First-principles data

formula, symmetry, system, theory, mean atomic volume [Å^3/atom], experimental value
ordered InSe₀.₁₂₅S₀.₁₂₅Te₀.₇₅, Cmm2, +2% uniaxial strain along [001], PET-MAD-S 1.6 (machine-learned potential), 32, -
MgO, P4₂/mnm, -, LDA, 12, "MgO (Fm-3m): volume = 9.34 Å³/atom (296 K, diffraction)"